Computed values

* Hf4ZnGaN2 [P-6m2], +1% [11-20] uniaxial strain: GGA-PBEsol atomic volume 15.2 Å³/atom
* SrCaAg4Ge2S8 [P222]: PET-OMAD-S (machine-learned potential) atomic volume 21.3 Å³/atom
* hcp elemental manganese [P6_3/mmc], P = 10 GPa, initial structure: hcp: DFT-LDA atomic volume 9.8 Å³/atom; vs expt.: Mn (I-43m) at ambient pressure: volume 12.21 Å³/atom (298 K, diffraction)
* NiGe4 [P3_121]: r2SCAN meta-GGA atomic volume 16.6 Å³/atom
* Sn2SSe3 [C2/m], C2/m order with 46% unlike pairs: rVV10 atomic volume 32.0 Å³/atom
* MoCr3Al2C2 [P3m1]: r2SCAN meta-GGA atomic volume 11.5 Å³/atom
* TlAlPAs [I4_1md]: TM atomic volume 20.2 Å³/atom
* CsCl-type CsBr [Pm-3m]: HSE06 hybrid DFT atomic volume 41.4 Å³/atom
* PbCO3 [Pmmn]: GGA-PBEsol atomic volume 12.2 Å³/atom; vs expt.: PbCO3 (Pnma): volume 13.54 Å³/atom (diffraction)
* Co4Ga3Sn [R-3m]: r2SCAN meta-GGA atomic volume 12.5 Å³/atom
* Pd5AuSb [P4/mmm]: WC atomic volume 16.9 Å³/atom
* HgMgTe2 [R3m]: vdW-DF atomic volume 37.3 Å³/atom